Calculated properties

When zinc-blende beryllium oxide is calculated with r²SCAN, the volume per atom is 7 Å3/atom. Experiment gives BeO (P63mc) a volume of 6.90 Å³/atom (diffraction).
When tetragonal Mo$_5$As$_4$ (No. 87) (applied [100]–[001] shear of +3.38%) is calculated with GGA-PBE, the computed energy band gap is 0.0 eV.
We ran rev-vdW-DF2 on hexagonal WReS$_4$ (No. 187) (pressure: 3 GPa) and found that its magnetic moment per atom is 0.0 μ_B/atom.
When MnPtNi (P3m1) is calculated with GGA-PBEsol (remark: not the ground state), the mean carrier speed at the Fermi energy is 3.031 10⁵ m/s, the spin polarisation of the electronic states near the Fermi level is -9.19 %, the largest atomic spin magnetic moment is 3.364 Bohr magnetons, the direction-averaged Drude plasma frequency is 5.644 eV, the ħω_p,ab is 5.965 eV and the ω$_p$ ∥ c is 4.939 eV.
When rock-salt ZrN (Fm-3m) (+3% uniaxial strain along [001]) is calculated with GGA-PBE, the volume per atom is 12 Å3/atom. In the lab, unstrained ZrN (Fm-3m) shows a volume of 11.99 Å³/atom (diffraction).
When orthorhombic HfTi$_3$O$_8$ (No. 21) (-1.2% uniaxial deformation along [010]) is calculated with DFT-LDA (remark: doubtful), the hole eff. mass (directional harmonic avg.) is 2.158 m_e.
We ran r²SCAN on tetragonal nickel oxide (No. 129) and found that its D(E) averaged from about 0.4 eV below to about 0.4 eV above E$_F$ is 0.651 states/eV per atom.
We ran GGA-PBEsol on monoclinic Zr$_2$TiGeO$_8$ (No. 8) (pressure: 15 GPa) (remark: doubtful) and found that its average electron effective mass is 2.09 m_e.
We ran GFN1-xTB (tight binding) on monoclinic In$_2$Ga$_3$AlP$_6$ (No. 8) (pressure: 6 GPa) (remark: doubtful: it relaxed to a cell whose proportions differ from the given one's by over 8%) and found that its volume per atom is 19 Å3/atom.
When orthorhombic potassium aurate (No. 63) (+2% uniaxial deformation along [001]) is calculated with GGA-PBE, the volume per atom is 21 Å3/atom. Experimentally, unstrained KAuO2 (Pmmm) has a volume of 15.75 Å³/atom (diffraction).
We ran DFT-LDA on rhombohedral PbSiSe$_3$ (No. 160) (-0.8% (0001) biaxial strain) and found that its computed energy band gap is 0.0 eV.
We ran rev-vdW-DF2 on rhombohedral PbTiSe$_3$ (No. 160) and found that its volume per atom is 25 Å3/atom.